First-principles data

compound & symmetry & system & method & remark & result & experiment \\
\hline
KH$_{3}$F$_{4}$ & R-3c, rhombohedral & +3% [1-100] uniaxial strain & DFT-PBE & - & effective mass of electrons 0.61 m_e & - \\
LaMnO$_{3}$ & Pnma, orthorhombic & (001) in-plane biaxial strain of -0.8% & SevenNet-l3i5 (machine-learned potential) & - & energy difference ΔE with respect to the unstrained lattice 0.927 meV/atom; direction-averaged in-plane stress σ$_{ip}$ (positive for tension) -1.456 GPa & - \\
Mg4GeSiO8 & P3m1 & -1.6% uniaxial strain along [0001] & DFT-r2SCAN & - & volume per atom 10.6 A^3/atom & - \\
In$_{2}$GaAlO$_{6}$ & P-6m2, hexagonal & - & DFT-r2SCAN & - & effective mass of electrons 0.26 m_e & - \\
Mo$_{4}$CoPtNi$_{2}$ & P4/mmm, tetragonal & - & MACE-MPA-0 (machine-learned potential) & - & polycrystalline shear modulus in the Voigt-Reuss-Hill approximation 93.59 GPa; VRH-averaged elastic modulus E 250.5 GPa; elastic constant C$_{11}$ 330.3 GPa; elastic constant C$_{12}$ 241.3 GPa; elastic constant C$_{13}$ 196.6 GPa; elastic constant C$_{33}$ 391.6 GPa & - \\
Li2In3Sn2Pb & Pmmm & +1.5% biaxial strain in the (001) plane & TPSS & doubtful: it includes the strain energy of another functional's geometry & energy difference ΔE with respect to the unstrained lattice 1.273 meV/atom & - \\
NiRu & R-3m, rhombohedral & (0001) in-plane biaxial strain of +2.4% & DFT-PBE & - & volume per atom 13.0 A^3/atom & - \\
InAlP$_{2}$ & P-4m2, tetragonal & - & CHGNet 0.3.0+D3(BJ) (machine-learned potential) & - & volume per atom 22.2 A^3/atom & - \\
TaZrSi$_{2}$ & R-3m, rhombohedral & (0001) in-plane biaxial strain of -2% & DFT-r2SCAN & - & volume per atom 17.9 A^3/atom & - \\
chalcopyrite BeSiAs$_{2}$ & - & - & DFT-PBEsol & - & D$_{calc}$ 4.122 g/cm^3; mean nearest-neighbour distance 2.275 Å; unit-cell parameter a 5.322 Å; c lattice constant 10.63 Å; average distance from the Be site to its 4 nearest neighbors 2.244 Å & - \\
CaF$_{2}$ & Fm-3m, cubic & - & DFT-HSE06 & - & calculated minimum vertical band gap 9.446 eV & smallest direct gap 12.1 eV (far-UV reflectance) \\
SrAgMnAs$_{2}$ & I-4m2, tetragonal & - & PET-OMat-S (machine-learned potential) & - & volume per atom 22.3 A^3/atom & - \\